Simulation summary

FeSe in P63/mmc, No. 194, at 3 GPa by DFT-PBEsol → V/N 14 Å3/atom [observed: FeSe (P4/nmm) at ambient pressure: volume = 19.66 Å³/atom (295 K, diffraction)]
CSi3 in P-4m2, No. 115 by DFT-PBE → V/N 15 Å3/atom
SnSi7 in Amm2 by DFT-PBE → V/N 22 Å3/atom
Au3CuSn4 in C2/m, No. 12, -1% biaxial strain in the (001) plane by DFT-PBE → V/N 23 Å3/atom
TiNbO4 in P21/c, No. 14 by SevenNet-0 (machine-learned potential) → V/N 11 Å3/atom
FeNiB2 in Pmc21, +0.8% uniaxial strain along [010] by DFT-PBEsol → V/N 8 Å3/atom
ilmenite AgSbO3 in R-3, No. 148 by DFT (LDA) (remark: doubtful: it relaxed to a cell whose proportions differ from the given one's by over 8%) → V/N 13 Å3/atom [observed: AgSbO3 (Fd-3m): volume = 13.44 Å³/atom (298 K, diffraction)]
rhombohedral WS2, -3% biaxial strain in the (0001) plane by PBE+D3(BJ) → V/N 17 Å3/atom [observed: unstrained WS2 (R3m): volume = 17.74 Å³/atom (diffraction)]
Au2Bi in Fd-3m, at 1.5 GPa by TPSS → V/N 21 Å3/atom [observed: Au2Bi (Fd-3m) at ambient pressure: volume = 20.87 Å³/atom (diffraction)]
bct Sn in I4/mmm, No. 139 by SevenNet-0 (machine-learned potential) (remark: doubtful: it relaxed to a cell whose proportions differ from the given one's by over 8%) → V/N 28 Å3/atom [observed: volume = 29.51 Å³/atom (diffraction)]
KYSn2O6 in Amm2, No. 38, started as Amm2 by SCAN → V/N 13 Å3/atom
PtCu in P4/mmm, No. 123, at 9 GPa by DFT-PBEsol → V/N 13 Å3/atom